## BeCd4Zn3Se8 (#6)
DFT (LDA) results
heat of formation: -0.58 eV per atom

## NiCoF2Cl2 (Cmmm)
DFT-PBEsol results
heat of formation: -1.17 eV per atom

## TaInO2 (#187)
PW91 results
heat of formation: -1.92 eV per atom

## Mn3PtCu2Sb3 (P3m1)
DFT-r2SCAN results
remark: doubtful: it includes the strain energy of another functional's geometry
heat of formation: -0.28 eV per atom

## CdZnNb2S7 (#5)
DFT-PBE results
remark: doubtful: it includes the strain energy of another functional's geometry
heat of formation: -0.63 eV per atom

## WTaSSe3 (#156)
rev-vdW-DF2 results
heat of formation: -0.77 eV per atom

## Ce2YScO6 (#156)
DFT-r2SCAN results
remark: doubtful: it includes the strain energy of another functional's geometry
heat of formation: -3.69 eV per atom

## PtCoSi (F-43m)
LAK results
remark: doubtful: it includes the strain energy of another functional's geometry
heat of formation: -0.42 eV per atom

## Ge2GaSb3Te4Se4 (#8)
DFT-PBE results
remark: doubtful: it includes the strain energy of another functional's geometry
heat of formation: -0.06 eV per atom

## Zn2AsBr (#160)
PET-OMat-S (machine-learned potential) results
remark: doubtful: it relaxed to a cell whose proportions differ from the given one's by over 8%
heat of formation: -0.42 eV per atom

## InGa3Sb4 (#156)
PET-MAD-S 1.6 (machine-learned potential) results
heat of formation: -0.21 eV per atom

## InGa3Al2N6 (#8)
DFT-PBE results
heat of formation: -0.62 eV per atom

## NbMnN (#109)
PET-OMat-S (machine-learned potential) results
remark: doubtful: it relaxed to a cell whose proportions differ from the given one's by over 8%
heat of formation: -0.43 eV per atom

## Al2PAs (#115), P-4m2 chemical order, 22% hetero-pairs
PW91 results
heat of formation: -0.60 eV per atom

## PbSi3Ge4 (#38)
LAK results
remark: doubtful: it includes the strain energy of another functional's geometry
heat of formation: 0.18 eV per atom

## BaPbTi2O6 (#8)
DFT-PBE results
heat of formation: -2.71 eV per atom

## Li4TiS4 (#121)
DFT-PBEsol results
heat of formation: -1.33 eV per atom

## Rb2CsScF6 (#87)
PET-MAD-S 1.6+D3(BJ) (machine-learned potential) results
heat of formation: -3.58 eV per atom

## Mg4CuO5 (#87)
PBE+D3(BJ) results
remark: doubtful: it includes the strain energy of another functional's geometry
heat of formation: -2.36 eV per atom

## WSi3O8 (Pmm2)
DFT-PBEsol results
remark: doubtful: it includes the strain energy of another functional's geometry
heat of formation: -2.43 eV per atom

## WPdGe (#189)
r²SCAN+rVV10 results
remark: doubtful: it includes the strain energy of another functional's geometry
heat of formation: 0.13 eV per atom

## copper thiophosphate (#31)
DFT-r2SCAN results
heat of formation: -0.39 eV per atom

## SrMg2 Laves phase
DFT-r2SCAN results
remark: doubtful: it includes the strain energy of another functional's geometry
heat of formation: -0.11 eV per atom
observed: formation enthalpy -21.4 kJ/mol

## AlB3N2P2 (#156)
DFT-PBEsol results
heat of formation: -0.57 eV per atom